DFT results

| compound | space group | system | functional | remark | result | measured |
|---|---|---|---|---|---|---|
| ZrSn2S4Se2 | P3m1, No. 156 | - | r2SCAN+D3(BJ) | - | volume 23.9 Å³/atom | - |
| Sc2SbBi | P63/mmc | +1% biaxial strain in the (0001) plane | LDA | - | calculated band gap 0.00 eV | - |
| ZnSiN2 | R-3m | - | PET-OMAD-S+D3(BJ) (machine-learned potential) | - | elastic constant C44 54.90 GPa; Poisson's ratio (Hill average) 0.302; longitudinal speed of sound in a polycrystal 8.389 km/s; transverse speed of sound in a polycrystal 4.464 km/s; elastic Debye temperature 732.5 K | - |
| LaRu2As2 | I4/mmm, No. 139 | - | PBEsol | - | density of states within about 0.2 eV of the Fermi level 0.510 states/eV per atom; shear modulus (Hill average) 62.27 GPa; Young's modulus (Hill average) 158.5 GPa; elastic constant C11 251.3 GPa; elastic constant C12 116.6 GPa; elastic constant C13 86.26 GPa | - |
| stannite Cu2HgGeS4 | - | under uniaxial strain of -1.5% in the [110] direction | r²SCAN | without LO-TO splitting | top optical phonon 376 cm-1 | - |
| HfRh2Ni | P4/mmm, No. 123 | - | HSE12 | - | volume 14.1 Å³/atom | - |
| Nb5Mn | Cmmm, No. 65 | - | HSE12+SOC | doubtful: it relaxed to a cell whose proportions differ from the given one's by over 8% | calculated band gap 0.00 eV | - |
| ZnLaSn | I4/mmm, No. 139 | - | SevenNet-0 (machine-learned potential) | - | elastic constant C44 13.13 GPa; Poisson's ratio (Hill average) 0.346; longitudinal speed of sound in a polycrystal 3.392 km/s; transverse speed of sound in a polycrystal 1.647 km/s; elastic Debye temperature 184.2 K | - |
| Cd5Mg3Se4Te4 | R3m, No. 160 | - | PBEsol | - | density 4.974 g/cm³; mean distance to the nearest neighbour 2.678 Å; lattice constant a 4.420 Å; lattice constant c 86.50 Å; mean distance from the Mg site to its 4 nearest neighbours 2.686 Å | - |
| ReSTe | F-43m, No. 216 | - | PET-OMat-S (machine-learned potential) | - | lowest optical phonon at the zone centre (negative if imaginary) 83.41 cm⁻¹ | - |
| MgTi5 | P-6m2, No. 187 | P = 15 GPa | optB88-vdW | - | volume 15.7 Å³/atom | - |
| Ag2PdSn | P4/mmm, No. 123 | - | WC | - | density of states within about 0.4 eV of the Fermi level 0.405 states/eV per atom | - |
| VSi2 | Fm-3m | - | rSCAN | - | density of states within about 0.2 eV of the Fermi level 0.854 states/eV per atom; mean Fermi velocity 4.146 10⁵ m/s | - |
| Mg2PbS3 | P-3m1, No. 164 | - | PBEsol | - | hole mass (harmonic mean over directions) 0.397 m_e; shear modulus (Hill average) 40.93 GPa; Young's modulus (Hill average) 103.0 GPa; elastic constant C11 116.0 GPa; elastic constant C12 42.47 GPa | - |
| Y2TiNiCu2Al3 | Amm2, No. 38 | - | PBEsol | - | lowest optical phonon at the zone centre (negative if imaginary) 98.96 cm⁻¹; electron-phonon coupling constant λ 0.599; electrons' mean free path at 300 K 2.311 nm | - |
| magnesium molybdate (MgMoO4) | I41/amd, No. 141 | - | HSE06 | - | calculated band gap 5.17 eV | MgMoO4 (C2/m): optical gap = 4.97 eV (the energy at which the edge's Urbach tails converge, from 100 to 500 K, by optical absorption, on a single crystal) |
| chlorine (Cl) | Cmce, No. 64 | - | r2SCAN+D3(BJ) | - | lowest optical phonon at the zone centre (negative if imaginary) 45.89 cm⁻¹ | - |
| HfV2B6 | P6/mmm, No. 191 | - | r²SCAN | - | density 7.465 g/cm³; mean distance to the nearest neighbour 1.922 Å; lattice constant a 5.265 Å; lattice constant c 3.199 Å; mean distance from the V site to its 12 nearest neighbours 2.364 Å | - |
| lutetium oxide (Lu2O3) | Pnma, No. 62 | - | r²SCAN | - | mean electronic relative permittivity 4.525; long-wavelength refractive index (mean over directions) 2.127 | Lu2O3 (Ia-3): electronic permittivity = 4, refractive index = 1.9349 (at 589 nm) |
| NaBaAgVSe4 | I-4 | - | r²SCAN | - | lowest optical phonon at the zone centre (negative if imaginary) 20.66 cm⁻¹ | - |
| K4BaSnSe2Te2 | Pm, No. 6 | - | r²SCAN | - | calculated smallest direct gap 1.453 eV | - |
| Mg3CdS3Se | Cm, No. 8 | - | PBEsol | - | volume 23.9 Å³/atom | - |
| wurtzite boron phosphide | P63mc, No. 186 | under uniaxial strain of -0.8% in the [0001] direction | PET-OMAD-S+D3(BJ) (machine-learned potential) | - | energy relative to the unstrained cell 0.877 meV/atom; uniaxial stress, positive in tension -3.290 GPa | - |
| PtNi3 | R-3m | +4.5% shear strain between [1-100] and [0001] | PBEsol+SOC | - | density of states within about 0.2 eV of the Fermi level 1.683 states/eV per atom; largest spin moment on one atom 0.699 μB; largest orbital moment on one atom, in size 0.062 μB | - |